Simulation summary

| Compound | Space group | Case | Functional | Remark | Result | lab value |
|---|---|---|---|---|---|---|
| hexagonal SnS (stannous sulfide) | P63/mmc, hexagonal | - | WC | doubtful: it includes the strain energy of another functional's geometry | energy per atom referenced to the Cmcm structure 108.7 meV atom⁻¹ | - |
| triclinic Hf3ZrO8 | P1, triclinic | (001)-plane biaxial strain: +1.5%, cell clamped out of plane | PBEsol | - | mean distance to the closest neighbouring atom 2.073 Å; minimum first-shell distance around Hf 2.040 Å; maximum distance from Hf to its first-shell neighbors 2.260 Å | - |
| cubic CaPt2Cd | Fm-3m, cubic | - | optB88-vdW | - | formation energy from the elements -0.61 eV per atom | - |
| cubic Pb2SSe | Fd-3m, cubic | - | PET-MAD-S 1.6 (machine-learned potential) | - | transverse elastic wave velocity in the polycrystal 1.781 km s⁻¹; elastic-constant Debye temperature TD 194.6 K | - |
| tetragonal Sr2HfTiO6 | I4/m, tetragonal | - | SevenNet-l3i5 (machine-learned potential) | without LO-TO splitting | top zone-centre optical mode 797 1/cm | - |
| cubic ZnO (zinc monoxide) | F-43m, cubic | (110)-plane biaxial strain: -4.5%, cell clamped out of plane | LDA | - | lowest Γ-point phonon frequency excluding acoustic modes (imaginary reported as negative) 479.9 1/cm | - |
| In3GaSe4 | P3m1 | - | PET-MAD-S 1.6+D3(BJ) (machine-learned potential) | - | Hill-averaged shear modulus GH 16.21 GPa; E_Hill 41.17 GPa; elastic stiffness coefficient c11 72.96 GPa; elastic stiffness coefficient c12 22.83 GPa; elastic stiffness coefficient c13 11.29 GPa; elastic stiffness coefficient c33 43.76 GPa | - |
| HfO2 | Pca21 | - | PBE | - | formation energy from the elements -3.60 eV per atom | HfO2 (monoclinic, P21/c): formation enthalpy = -3.9547 eV/atom (298 K) |
| cubic Mn3RhN | Pm-3m, cubic | - | LDA | - | volume per atom 10.0 Å³/atom | - |
| hexagonal Ti3Co3Ge2Si | P-62m, hexagonal | (0001)-plane biaxial strain: +1%, cell clamped out of plane | PBE | - | mean distance to the closest neighbouring atom 2.465 Å; minimum first-shell distance around Ti 2.622 Å; maximum distance from Ti to its first-shell neighbors 3.226 Å | - |
| ZrTa2VN4 | Cmmm | at 3 GPa | PBE | doubtful | max. atomic spin moment ms 0.426 μB | - |
| B1 gallium monophosphide | - | - | GFN1-xTB (tight binding) | without LO-TO splitting | top zone-centre optical mode 130 1/cm | GaP (zinc blende, F-43m): highest zone-centre phonon = 367 cm⁻¹ (Raman spectroscopy) |
| Li2NbBiO6 | R3 | +1.5% biaxial strain in the (0001) plane | PBEsol | - | lattice parameter a 5.426 Å; c 14.22 Å; D_calc 5.659 g/cm^3; mean distance to the closest neighbouring atom 2.028 Å; minimum first-shell distance around Nb 1.908 Å; maximum distance from Nb to its first-shell neighbors 2.125 Å | - |
| monoclinic HfMoO5 | Pm, monoclinic | +1.5% (001) biaxial strain | PET-OMat-S+D3(BJ) (machine-learned potential) | - | strain energy per atom 4.888 meV atom⁻¹; average in-plane stress (tensile positive) 3.759 GPa | - |
| orthorhombic Pb3CdS4 | Pmmm, orthorhombic | +1% (001) biaxial strain | PBE | - | volume per atom 25.8 Å³/atom | - |
| HfZrS4 | - | isolated sheet, uniaxial ε = +0.8% along the shortest lattice translation | HSE06@PBE | - | calculated band gap Eg 2.04 eV | - |
| InGaP2 | P3m1 | +3% biaxial strain in the (0001) plane | GFN1-xTB (tight binding) | - | strain energy per atom 17.57 meV atom⁻¹; average in-plane stress (tensile positive) 3.733 GPa | - |
| PdGeO2 | R-3m | +1.2% biaxial strain in the (0001) plane | PBEsol | - | (0001) out-of-plane strain -0.949 % | - |
| Zr5CuPb3 | P63/mcm | -1% biaxial strain in the (10-10) plane | PBE | - | c 5.896 Å; D_calc 9.655 g/cm^3; mean distance to the closest neighbouring atom 2.848 Å; minimum first-shell distance around Pb 2.974 Å; maximum distance from Pb to its first-shell neighbors 3.709 Å; (10-10) out-of-plane strain 0.645 % | - |
| ReNi2Si | Fm-3m | - | SevenNet-l3i5 (machine-learned potential) | - | elastic stiffness coefficient c11 197.9 GPa; elastic stiffness coefficient c12 288.5 GPa; elastic stiffness coefficient c44 -103.8 GPa | - |
| monoclinic AlB5N6 | Cm, monoclinic | -3.6% (100) biaxial strain | PET-MAD-S 1.6 (machine-learned potential) | - | strain energy per atom 43.81 meV atom⁻¹; average in-plane stress (tensile positive) -31.14 GPa | - |
| L1₁-ordered PtCu | - | under uniaxial strain of +2% in the [0001] direction, other dimensions fixed | LDA | - | calculated band gap Eg 0.00 eV | - |
| rhombohedral GaAlO3 | R3m, rhombohedral | - | rSCAN | - | formation energy from the elements -2.65 eV per atom | - |
| hexagonal NbW3S8 | P-6m2, hexagonal | - | GFN1-xTB (tight binding) | - | volume per atom 16.9 Å³/atom | - |
| NbWS2Se2 | - | isolated sheet, uniaxial ε = +0.5% along the shortest lattice translation | PBEsol | - | lattice parameter a 3.311 Å; lattice parameter b 5.711 Å; mean distance to the closest neighbouring atom 2.452 Å; thickness d from the bottommost to the topmost atom 3.243 Å; minimum first-shell distance around W 2.394 Å; maximum distance from W to its first-shell neighbors 2.544 Å | - |
| BaTiO3 | Amm2 | +2% biaxial strain in the (100) plane | PBEsol | - | static dielectric constant 48.1 | unstrained BaTiO3 (orthorhombic perovskite, Amm2): static permittivity = 800 (213 to 268 K, approximate, below 100 MHz) |
| trigonal AlBN2 | P3m1, trigonal | -2% (0001) biaxial strain | WC | - | volume per atom 7.9 Å³/atom | - |
| orthorhombic YSc2In2N5 | Imm2, orthorhombic | under uniaxial strain of +1% in the [100] direction, other dimensions fixed | SevenNet-l3i5 (machine-learned potential) | - | strain energy per atom 1.225 meV atom⁻¹; σ_uniaxial (tensile > 0) 3.024 GPa | - |
| orthorhombic Ag3In5Sn3Sb | Amm2, orthorhombic | - | LDA | - | density of states within about 0.4 eV of the Fermi energy 0.418 states/eV per atom | - |
| TiS3 (titanium trisulphide) | - | isolated sheet | HSEsol | - | calculated minimum direct band gap 1.075 eV | - |
| trigonal Hf2ZrS5Se | P3m1, trigonal | +0.75% (0001) biaxial strain | r2SCAN+D3(BJ) | - | direction-averaged hole mass mh (harmonic mean) 0.342 m0; strain energy per atom 1.247 meV atom⁻¹; average in-plane stress (tensile positive) 1.251 GPa | - |
| orthorhombic NiCuZn2 | Pmmm, orthorhombic | - | AM05 | - | bulk elastic modulus 151 GPa | - |